Computed values

* S2Sc3Se (Immm): DFT-r2SCAN calculated bandgap energy 0.00 eV
* kawazulite (Bi2SeTe2): rev-vdW-DF2 calculated bandgap energy 0.13 eV [observed: band gap = 0.3 eV (n-type)]
* BeMgSe2 (I-42d): DFT-r2SCAN calculated bandgap energy 3.26 eV
* Ag8Al4Ba (I4/mmm): DFT-r2SCAN calculated bandgap energy 0.00 eV
* CaGe3O13Sc4 (P63): DFT-HSE06 calculated bandgap energy 5.77 eV
* AgHg2AlTe4 (I-42m): DFT-HSE06 calculated bandgap energy 0.97 eV
* MgTe4Y2 (Fd-3m): DFT-HSE06 calculated bandgap energy 1.32 eV
* BIr6Mg2 (Fm-3m): DFT-PBEsol calculated bandgap energy 0.00 eV
* aluminum tetraoxycarbide (Cmc21): DD-r2SCANH calculated bandgap energy 6.61 eV
* orthorhombic zinc germanium nitride (Pna21): DFT-HSE06 calculated bandgap energy 3.28 eV [observed: band gap = 3.2 eV (powder, diffuse reflectance at room temperature)]
* CrO6Sr3 (Cmc21): DFT-HSE06 calculated bandgap energy 1.27 eV
* AgScSe2 (P3m1): r2SCANh calculated bandgap energy 2.06 eV